{"compound": "SrV4Si2", "space_group": "Cmmm, orthorhombic", "method": "DFT (r2SCAN)", "remark": "the magnetic order is undecided", "total magnetic moment per atom [μB per atom]": 0.00}
{"compound": "CsAgI2", "space_group": "Cmc21", "method": "hybrid DFT (HSE06)", "theoretical energy gap [eV]": 3.45}
{"compound": "AlGeTaO6", "space_group": "P42nm, tetragonal", "method": "r2SCAN+U", "theoretical energy gap [eV]": 2.65}
{"compound": "MnBe(210)", "space_group": "Pm-3m, cubic", "method": "DFT (r2SCAN)", "surface energy σ [J/m²]": 2.54}
{"compound": "SiO", "space_group": "Cmcm", "method": "r2SCAN+rVV10", "total magnetic moment per atom [μB per atom]": 0.00}
{"compound": "Ac4Mn3AlSi4B12", "space_group": "C222, orthorhombic", "method": "DFT (r2SCAN)", "modulus of rigidity [GPa]": 100, "Young's modulus E [GPa]": 234}
{"compound": "Bi2CuCoO6", "space_group": "P21/c", "method": "r2SCAN+U+rVV10", "total magnetic moment per atom [μB per atom]": 0.00}
{"compound": "Y2O3", "space_group": "R-3c", "system": "no spin", "method": "r2SCAN+U", "mean atomic volume [Å^3/atom]": 14.6, "measured": "Y2O3 (Ia-3): volume = 14.91 Å³/atom (diffraction)"}
{"compound": "KWO3", "space_group": "Pm-3m", "method": "DFT (r2SCAN)", "total magnetic moment per atom [μB per atom]": 0.00}
{"compound": "ZnHfN", "space_group": "Pc, monoclinic", "method": "DFT (r2SCAN)", "total magnetic moment per atom [μB per atom]": 0.00}
{"compound": "GeMoO5", "space_group": "P-1, triclinic", "method": "r2SCAN+rVV10", "formation energy per atom [eV atom⁻¹]": -1.98}
{"compound": "Cu2MoO5", "space_group": "P-1, triclinic", "method": "DFT (r2SCAN)", "mean atomic volume [Å^3/atom]": 10.9}
{"compound": "CdBeSe2", "space_group": "I-42d, tetragonal", "method": "r2SCAN+rVV10", "formation energy per atom [eV atom⁻¹]": -0.81}
{"compound": "Cu3FeO3", "space_group": "Amm2, orthorhombic", "method": "r2SCAN+U", "net magnetic moment per magnetic atom with unconstrained spin directions [Bohr magnetons]": 0.00}
{"compound": "BaPb2MgCd4O8(110)", "space_group": "I4/mmm, tetragonal", "method": "DFT (r2SCAN)", "remark": "perhaps lowered by a distortion", "surface energy σ [J/m²]": 0.28}
{"compound": "CoFeSc2GaO7", "space_group": "P63mc, hexagonal", "method": "r2SCAN+U", "stabilisation energy of spiral magnetic order with respect to the lowest-energy collinear order [meV per magnetic atom]": 8.5, "spin-spiral rotation angle per unit length [° per nm]": 728, "pitch length of the magnetic spiral [Å]": 5, "spin-spiral turn angle between the closest neighbors that turn, measured from collinear alignment [°]": 60}
{"compound": "SrZr2NbN5", "space_group": "C2/m, monoclinic", "method": "DFT (r2SCAN)", "formation energy per atom [eV atom⁻¹]": -1.52}
{"compound": "YBiHfO5", "space_group": "P21/c, monoclinic", "method": "r2SCAN+rVV10", "mean atomic volume [Å^3/atom]": 14.1}
{"compound": "SrMo2O5", "space_group": "R-3m", "method": "DFT (r2SCAN)", "mean atomic volume [Å^3/atom]": 12.0}
{"compound": "Rb2NiAs2", "space_group": "Cmcm", "system": "(100) surface, no spin", "method": "DFT (r2SCAN)", "surface energy σ [J/m²]": 0.36}
{"compound": "Mg3TiSe5", "space_group": "C2/c", "method": "r2SCAN+rVV10", "formation energy per atom [eV atom⁻¹]": -1.35}
{"compound": "Cs2Mg3Te4", "space_group": "Ibam", "system": "gap: G0W0, wavelength: 589, thickness: 500", "method": "r2SCAN+rVV10 with independent particles and G0W0's gap", "polarization anisotropy of the absorption onset [eV]": 0.06, "optical absorption coefficient α at 589 nm [per μm]": 0.00, "theoretical maximum solar cell efficiency for a film 500 nm thick [%]": 0.0, "ion-clamped dielectric constant within the independent-particle approximation (IPA)": 4.31, "Abbe coefficient": 19.8}
{"compound": "LiMnPO4", "space_group": "Pnma", "method": "r2SCAN+U", "density [g/cm3]": 3.46, "energy relative to the most stable decomposition products [meV atom⁻¹]": -14, "measured": "density = 3.5 g/cm³ (lithiophilite)"}
{"compound": "MnCo2B2", "space_group": "P-3m1, trigonal", "method": "DFT (r2SCAN)", "formation energy per atom [eV atom⁻¹]": -0.03}
{"compound": "Na3LiFe4O12", "space_group": "R3, rhombohedral", "method": "DFT (r2SCAN)", "maximum local magnetic moment [Bohr magnetons]": 2.32, "saturation magnetic polarisation Js [T]": 0.00, "magnetic energy difference ΔE = E_other − EFM (lowest-energy other order) [meV per magnetic atom]": -91}
{"compound": "InSi", "space_group": "P-43n, cubic", "method": "DFT (r2SCAN)", "density [g/cm3]": 5.22, "energy relative to the most stable decomposition products [meV atom⁻¹]": 381, "atomisation energy per atom [eV atom⁻¹]": 3.15, "density of states at the Fermi level [per eV per atom]": 0.46}
{"compound": "Bi2Sn3Te6", "space_group": "R-3m, rhombohedral", "method": "r2SCAN+rVV10", "total magnetic moment per atom [μB per atom]": 0.00}
{"compound": "Li2Y2Ge2Mo9O24", "space_group": "R3m, rhombohedral", "method": "r2SCAN+rVV10", "total magnetic moment per atom [μB per atom]": 0.00}
{"compound": "NbSe", "space_group": "Pmc21, orthorhombic", "method": "r2SCAN+rVV10", "mean atomic volume [Å^3/atom]": 19.7}
{"compound": "Bi2Mn2O3Se2", "space_group": "I4/mmm, tetragonal", "method": "hybrid DFT (HSE06)", "theoretical minimum vertical gap between the valence and conduction bands [eV]": 1.78, "density [g/cm3]": 7.88, "energy relative to the most stable decomposition products [meV atom⁻¹]": 106}
{"compound": "V2O3", "space_group": "C2/c", "method": "r2SCANh", "maximum local magnetic moment [Bohr magnetons]": 1.45, "saturation magnetic polarisation Js [T]": 0.00, "magnetic energy difference ΔE = E_other − EFM (lowest-energy other order) [meV per magnetic atom]": -29, "measured": "ordered moment = 1.2 μB (monoclinic, for V, low-temperature insulating phase)"}
{"compound": "AgHg2InSe4", "space_group": "I-42m, tetragonal", "method": "r2SCAN+rVV10", "modulus of rigidity [GPa]": 12, "Young's modulus E [GPa]": 33}